orthorhombic NdTe3 (space group No. 63) by HSE06+D3(BJ) -> calculated band gap 0.0 eV
triclinic SnRbCl2I (space group No. 2) by r²SCAN+SOC -> calculated band gap 2.3 eV
Cr2W3V3, thin film exposing the (010) face, ~8 Å thick ({110} of the parent tetragonal lattice) by DFT (r2SCAN) -> calculated band gap 0.0 eV
(110) orthorhombic ZrGe surface (space group No. 62), 5.1 Å thin film by DFT (r2SCAN) -> calculated band gap 0.0 eV [experiment: bulk ZrGe (Pnma): band gap = 0 eV (metallic, no gap)]
tetragonal ZrCu2F8 (space group No. 97) by r²SCAN+D3(BJ)-ATM -> calculated band gap 1.9 eV
(010) triclinic Pd8Pt3Mg2 surface (space group No. 2), 11.8 Å thin film by rev-vdW-DF2 -> calculated band gap 0.0 eV
(0001) rhombohedral Pt3MnSb8 surface (space group No. 148), 3.7 Å thin film by hybrid DFT (HSE06) (remark: not the ground state) -> calculated band gap 0.0 eV
AlAg2Mn2S6, thin film exposing the (010) face, ~10 Å thick, indexed on the ordered crystal's axes by WC -> calculated band gap 0.0 eV
Nb2CN (space group P3m1) by hybrid DFT (HSE06) -> calculated band gap 0.0 eV
Hf3Ge2 (space group P4/mbm), (101) surface, 8.1 Å film by DFT (r2SCAN) -> calculated band gap 0.0 eV [experiment: bulk Hf3Ge2 (P4/mbm): band gap = 0 eV (metallic, no gap)]
tetragonal HgSn2S3 (space group No. 139) by hybrid DFT (HSE06) -> calculated band gap 0.0 eV
(001) scheelite-type ReNaO4 surface, 8.7 Å thin film by HSE06@PBE -> calculated band gap 5.2 eV
CrFe5Ni6 (space group C2/m) by DFT (PBEsol) (remark: doubtful) -> calculated band gap 0.0 eV
(101) tetragonal Cr2La3N6 surface (space group No. 139), 11.2 Å thin film by vdW-DF -> calculated band gap 0.0 eV
(001) orthorhombic Pb2O3 surface (space group No. 62), 11.7 Å thin film by hybrid DFT (HSE06) (remark: doubtful: the cells may differ in a second way, such as a distortion that only some of them made, so their differences needn't come from the stated change) -> calculated band gap 2.1 eV
Ni3Ge2 (space group R-3m) by HISS -> calculated band gap 0.0 eV